DFT results

At the LDA level, SrMgZnSi2 (P42/mmc) shows an electronic DOS in a window of about ±0.2 eV centered on the Fermi energy of 0.308 states/eV per atom.
According to HSE06, Pb4ZnS4Te (I4/m) has a computed energy gap of 0.98 eV.
At the r2SCAN+D3(BJ)-ATM level, C10H6As4Te4 (Fmmm) shows a CBM effective mass of 0.75 m_e.
At the PET-OMat-S (machine-learned potential) level, CaLa2Ag6 (P6/mmm) (remark: without LO-TO splitting) shows an ω_max(Γ) of 155 cm-1.
According to optB88-vdW, C8H6Te2 (P21/c) (remark: doubtful: it includes the strain energy of another functional's geometry) has a formation energy from the elements of 0.19 eV per atom.
At the r²SCAN level, CaSn2Te3 (P-3m1) (+1% biaxial strain in the (0001) plane) shows an average volume per atom of 33.2 Å3/atom.
At the PBEsol level, Ba2SrCl6 (P-62m) (on the lattice of Ba2SrBr6) shows an elastic constant C44 of 8.88 GPa.
At the PET-OMat-S (machine-learned potential) level, CoIn6 (P4/mmm) (+2% uniaxial strain along [100], other dimensions held) shows an E(ε) − E(0) of 1.892 meV atom⁻¹ and an axial stress under uniaxial loading (tensile positive) of 1.264 GPa.
At the HSE06 level, MgWMn2B4 (Pmmm) shows a formation energy from the elements of 0.18 eV per atom.
At the PBEsol level, Sn2Sb2Te3S2 (Cm) (-4.5% biaxial strain in the (100) plane) shows an average volume per atom of 27.5 Å3/atom.
According to PBEsol, In2SnCl4 (C2/m) (remark: doubtful) has a CBM effective mass of 0.68 m_e.
At the non-SCC DFTB (tight binding) level, stishovite (SiO2) (P42/mnm) shows an average volume per atom of 7.5 Å3/atom. As measured, it has a volume of 7.75 Å³/atom (diffraction).
At the r2SCAN+D3(BJ) level, AuCl3 (P21/c) (+0.75% biaxial strain in the (001) plane) (remark: doubtful: two programs disagree under rev-vdW-DF2) shows a lattice parameter b of 11.02 Å. Measurements on AuCl3 (P21/c) find a = 6.57, b = 11.04, c = 6.44 Å (X-ray cell quoted from Acta Cryst. 11, on the paper's own axes).
According to PET-OMat-S (machine-learned potential), NbV2CrN4 (Cmmm) has a Hill-averaged shear modulus GH of 94.97 GPa, a VRH-averaged elastic modulus E of 253.2 GPa, a Poisson's ratio (Hill) of 0.333, a longitudinal sound speed in the polycrystalline material of 7.523 km/s, a transverse sound velocity vt of the polycrystalline aggregate of 3.765 km/s and a θD from elastic constants of 596.2 K.
According to SOGGA, Cu2InGaSe4 (I-4) has a formation energy from the elements of -0.29 eV per atom.
At the GLLB-SC level, ordered Si0.5Ge0.5 (P-6m2) (-0.75% biaxial strain in the (10-10) plane) shows a hole effective mass (harmonic mean over directions) of 0.206 m_e.
At the HSE06 level, RbLi3S2 (C2/m) (+2.25% biaxial strain in the (100) plane, other dimensions held) shows a computed Eg (direct) of 4.030 eV, an E(ε) − E(0) of 3.367 meV atom⁻¹ and an average in-plane stress (σxx + σyy)/2 (tensile > 0) of 1.255 GPa.
According to HSE12s, ordered Cs0.5Na0.5Br (P4/nmm) (remark: doubtful) has a hole effective mass (harmonic mean over directions) of 1.263 m_e.
According to PET-OMAD-S (machine-learned potential), ScAuPb5 (P4/mmm) has an average volume per atom of 27.5 Å3/atom.
At the HISS level, Mn4NiC2As (P-6m2) (+1.6% biaxial strain in the (11-20) plane, other dimensions held) shows a computed energy gap of 0.00 eV.
At the PBEsol+SOC level, TaFeNi2 (P4/mmm) shows a computed energy gap of 0.00 eV.
According to BEEF-vdW, ThTlCuSe3 (Cmcm) has a strong-absorption edge at α = 10 × 10⁴ cm⁻¹ of 2.450 eV, an optical reflectance for 589 nm light of 31.82 %, a 589 nm refractive index of 3.586, an optical extinction coefficient at a wavelength of 589 nm of 0.074, a 193 nm refractive index of 1.359 and an optical extinction coefficient at a wavelength of 193 nm of 1.877.
According to MACE-MPA-0 (machine-learned potential), ordered GeS0.5Te0.5 (R3m) (-1.5% biaxial strain in the (0001) plane) (remark: doubtful: it relaxed to a cell whose proportions differ from the given one's by over 8%) has an average volume per atom of 24.8 Å3/atom.
At the MACE-MPA-0 (machine-learned potential) level, Mg3Y3PtCuAl (P-6) shows a minimum optical phonon frequency ω_min at the Γ point (imaginary modes negative) of 79.03 cm-1.
At the r²SCAN level, CrRuP (Pnma) (at 2.5 GPa) shows a unit-cell edge length a of 6.140 Å, a lattice parameter b of 3.758 Å, a length of lattice vector c of 6.868 Å, a theoretical density of 7.714 g/cm³, a mean nearest-neighbour distance of 2.364 Å and a shortest bond length from P to its first coordination sphere of 2.281 Å.
According to LAK, V2Ta2Mo3 (C2/m) (on the lattice of V2W2Mo3) has an electronic DOS in a window of about ±0.2 eV centered on the Fermi energy of 0.751 states/eV per atom.
At the BEEF-vdW level, Hf4Mn (Ibam) shows a magnetic moment of 0.13 μB/atom.
At the OFR2 level, Ba3RuFe2S9 (P-3m1) (remark: doubtful: it includes the strain energy of another functional's geometry) shows a formation energy from the elements of -1.03 eV per atom.
At the r²SCAN level, Ga2SeTe2 (Imm2) shows a computed Eg (direct) of 1.481 eV. In the lab, Ga2SeTe2 (defect zincblende with ordered vacancy planes, F-43m) shows a band gap of 1.22 eV (optical transmission and reflectance).
At the HSE06 level, NbMo2Si3C6 (P3m1) shows an electronic DOS in a window of about ±0.4 eV centered on the Fermi energy of 0.222 states/eV per atom.
According to LDA, C3H6O (P21/c) (remark: doubtful: it includes the strain energy of another functional's geometry) has a formation energy from the elements of -0.36 eV per atom.
According to HISS, Y9Al3SO2 (P-3m1) (+1.5% uniaxial strain along [0001]) has a computed energy gap of 0.00 eV.